DFT results

- Tl2ClBr [P4/mmm]: PET-MAD-S 1.6 (machine-learned potential) elastic stiffness constant C44 5.93 GPa, Hill-averaged Poisson ratio 0.330, longitudinal wave velocity of the polycrystalline aggregate 2.176 km s⁻¹, polycrystalline shear wave velocity 1.097 km s⁻¹, Debye temperature derived from elastic moduli 117.5 K
- ZrTi3O8 [C222]: GLLB-SC calculated band gap Eg 4.47 eV
- MnCo [Amm2]: DFT (r2SCAN) net spin moment 0.00 μB per atom
- CdZnSeTe [R3m], biaxial ε∥ = +0.8%, (0001) plane: Stillinger-Weber (force field) strain energy per atom 1.063 meV per atom, average in-plane normal stress (+ tensile, − compressive) 0.765 GPa
- Si3C2Ge [P3m1], 10 GPa: MACE-MPA-0 (machine-learned potential) cell volume per atom 12.4 A^3/atom
- Li2ZrMoO6 [R3]: DFT-PBEsol cell volume per atom 10.6 A^3/atom
- CsSrCl3 [P1], using the CsSrBr3 cell parameters: DFT-PBE electron effective mass m* 0.46 m_0
- PbHfO3 [I4/m], biaxial ε∥ = +1%, (001) plane: DFT-PBEsol cell volume per atom 16.9 A^3/atom; vs measured: unstrained PbHfO3 (Pbam): volume 13.97 Å³/atom (diffraction)
- Sb2O3 [Fd-3m], -0.5% biaxial strain in the (001) plane: HSE06@PBE calculated band gap Eg 4.01 eV; vs measured: unstrained Sb2O3 (senarmontite, Fd-3m): band gap 4.2 eV
- KMgBO3 [P6_3/mmc]: DFT-PBEsol calculated density 3.081 g/cm³, average distance from each atom to its closest neighbor 1.722 Å, cell parameter a 5.222 Å, c lattice constant 5.579 Å, average nearest-neighbor distance at the 8-coordinate K site 2.657 Å; vs measured: KMgBO3 (P213): density 2.543 g/cm³ (powder, X-ray density, X-ray diffraction)
- SbAs [Pm-3m]: DFT (r2SCAN) (remark: doubtful) average DOS within approximately ±0.2 eV of the Fermi level 0.653 states/eV per atom, mean magnitude of the group velocity on the Fermi surface 11.38 10⁵ m/s
- ZrTiV2Co4Si4 [Pm]: DFT-PBE average DOS within approximately ±0.4 eV of the Fermi level 0.818 states/eV per atom
- CsMgCl3 [R-3m]: MACE-MPA-0 (machine-learned potential) cell volume per atom 28.9 A^3/atom
- LaThW2B8 [Amm2], +1.5% (001) biaxial strain, out-of-plane dimension fixed: DFT (LDA) average DOS within approximately ±0.4 eV of the Fermi level 0.260 states/eV per atom
- MgAgAs-type ErNiSb, biaxial ε∥ = -1.5%, (001) plane: MACE-MPA-0 (machine-learned potential) strain energy per atom 6.579 meV per atom, average in-plane normal stress (+ tensile, − compressive) -3.416 GPa
- ScGe2SbS5, sheet, biaxial strain ε∥ = +1%: RPBE (remark: doubtful) E_vac − E_CBM 5.47 eV
- Mn6IrNiN2 [P4/mmm]: DFT (LDA) average DOS within approximately ±0.2 eV of the Fermi level 1.153 states/eV per atom
- Hf6C5N [P-3m1]: SevenNet-0 (machine-learned potential) (remark: without LO-TO splitting) highest phonon wavenumber at q = 0 (without LO–TO splitting) 659 1/cm
- SnSSe [C2/m]: r²SCAN+D3(BJ) cell volume per atom 24.8 A^3/atom
- HfTa2Si6 [C222], +2.4% (010) biaxial strain, out-of-plane dimension fixed: DFT-PBE average DOS within approximately ±0.2 eV of the Fermi level 0.232 states/eV per atom, strain energy per atom 23.25 meV per atom, average in-plane normal stress (+ tensile, − compressive) 9.733 GPa
- Zr3GeO8 [Pmmm], +3% axial strain along [010] at fixed cross-section: DFT (r2SCAN) average distance from each atom to its closest neighbor 2.049 Å, shortest Zr–neighbor distance in the first coordination shell 2.071 Å, longest center-to-vertex distance in the Zr coordination polyhedron 2.171 Å
- BiSb3Te6, sheet: RPBE+D3 (remark: doubtful) hole conductivity effective mass (directional harmonic mean) 0.514 m_0
- ScAlN2 [R-3m]: DFT-PBE formation enthalpy -1.56 eV/atom
- TiSeTe, sheet: DFT (LDA) (remark: doubtful: the gap is so narrow that the bands may be crossed or inverted) calculated smallest direct gap 0.513 eV